According to r2SCAN+rVV10 (on a learned potential's structures, which DFT didn't relax again where its forces were small, with any size correction from that potential's own relaxations), Hg3MgSe4 (space group P-43m) (ion: Hg, by: vacancy, directions: 1) has a diffusion barrier of mercury vacancies along the easiest route of 0.79 eV.
According to r²SCAN, InAlN2 (space group P3m1) has a calculated density of 5.46 g cm⁻³, an energy above the lowest-energy combination of other phases of 128 meV/atom and a cohesion energy of 4.63 eV per atom.
According to r²SCAN, Al2Zr4S (space group R-3m) has a modulus of elasticity in shear of 56 GPa and a Young's modulus of elasticity of 142 GPa.
At the HSE level, InAsF6 (space group R-3) shows a theoretical minimum direct band gap of 4.89 eV.
At the r²SCAN level, a neutral strontium vacancy in Ag11Sr (space group I41/amd) shows a ΔM_tot per vacancy of 0.00 Bohr magnetons.
According to r²SCAN, the (111) surface plane of cubic Laves phase Fe2Zr has a surface formation energy of 2.42 J m⁻².
According to r2SCAN+rVV10, Cs3NbCl8 (space group P63mc) has a K0 of 14 GPa.
At the r2SCAN+rVV10 level, Bi3O2S3 (space group I4/mmm) shows a cell volume per atom of 20.6 A^3/atom. When Bi3O2S3 (I4/mmm) is measured, the volume is 20.31 Å³/atom (diffraction).
At the r²SCAN level, the (11-23) surface plane of Ni6ScGe4 (space group R-3m) shows a workfunction of 4.46 eV.
According to r2SCANh, InMg2PN4 (space group Pmn21) has a net magnetization of 0.00 μ_B/atom.
At the r²SCAN level, Pd2LuGe (space group Pnma) shows a K0 of 134 GPa.
According to r²SCAN, the (11-1) surface plane of Ba8Sr7WO32 (space group P1) has a surface formation energy of 0.29 J m⁻².
According to r²SCAN, KLi2AsSe4 (space group I-42m) has a r2SCAN high-frequency relative permittivity of 4.99.
At the HSE06+D3 level, antimony telluride (space group Pnma) shows a formation energy from the elements of -0.09 eV per atom. Experimentally, Sb2Te3 (R-3m) has a formation enthalpy of -59.05 kJ/mol (powder, 298 K, EMF with glycerol electrolyte).
At the r2SCAN+rVV10, against HSE06's band edges level, N on S's site in Ge2SeS (space group Pmc21) shows an acceptor level above the VBM of 0.25 eV and a distance of the deepest charge transition level from the closer band edge of 0.25 eV.
At the r2SCAN+rVV10 level, Nb2S (space group P4/nmm) shows a net magnetization of 0.00 μ_B/atom.
According to the study of a defect (r2SCAN, against HSE06's band edges), interstitial Co in Ag2BeSiS4 (space group I-4) has a mid-gap defect formation energy in the most favourable chemical-potential limit of 2.39 eV and an interstitial E_f at EF = Eg/2 (elemental chemical potential) of 1.89 eV.
According to r²SCAN, a dilute Cr solute in Zr2GeN (space group P63/mmc) has a dilute heat of solution of Cr of 0.60 eV, a Cr solution enthalpy at saturation of 0.66 eV and a Cr-induced volume change per dopant atom of -6.8 Å^3.
According to DD-r2SCANH, CaSi7P10 (space group P1) has a theoretical energy band gap of 1.66 eV.
According to r²SCAN, Rh2CaP2 (space group I4/mmm) has an elongation of the Wulff polyhedron of 1, a flatness of the equilibrium crystal shape of 1.36, a Wulff-shape surface energy Σγ_hkl A_hkl/ΣA_hkl of 0.90 J m⁻², a nanoparticle formation energy (size 5 nm) of -0.950 eV per atom and a sphericity (Wulff construction) of 0.92.
According to GGA-PBEsol, SrGe7P10 (space group P1) has a cell volume per atom of 21.0 A^3/atom.
At the r²SCAN level, β-TaON (space group P21/c) shows a cell volume per atom of 10.7 A^3/atom. As measured, it has a volume of 10.76 Å³/atom (diffraction).
According to HSE, InGeTe3 (space group P-31m) has a theoretical minimum direct band gap of 1.12 eV.
At the HSE level, Mo31ZrS64 (space group P-6m2) shows a theoretical energy band gap of 0.20 eV.